Computed values

wurtzite AlN co-doped with 4.17% C and 4.17% O on the anion sublattice (σ = 0, Al48C2N44O2 supercell) was studied in GGA-PBEsol (remark: not checked against measurements), where its a-axis lattice parameter equals 3.120 Å and its unit-cell dimension along the c axis equals 4.988 Å. Within HSE06, wurtzite-type AlN containing O at 12.5% of anion sites and charge-balancing cation vacancies at 4.17% of cation sites (σ = 0, Al46N42O6 supercell) (remark: not checked against measurements) is found to have an a-axis lattice parameter of 3.106 Å and a unit-cell dimension along the c axis of 4.950 Å. wurtzite Al0.67Sc0.33N doped with 8.33% Ga on the cation sites ((0001) epitaxial film, +1% biaxial strain, alloy modeled by one Al28Sc16Ga4N48 SQS) was studied in LDA (remark: not checked against measurements), where its a-axis lattice parameter equals 3.280 Å and its unit-cell dimension along the c axis equals 4.873 Å. Within r²SCAN, hexagonal AlPdY in #189 is found to have an a-axis length of 7.167 Å and a length of lattice vector c of 4.020 Å. In the lab, AlPdY (P-62m) shows a = 7.22, c = 3.943 Å (300 K, X-ray powder diffraction).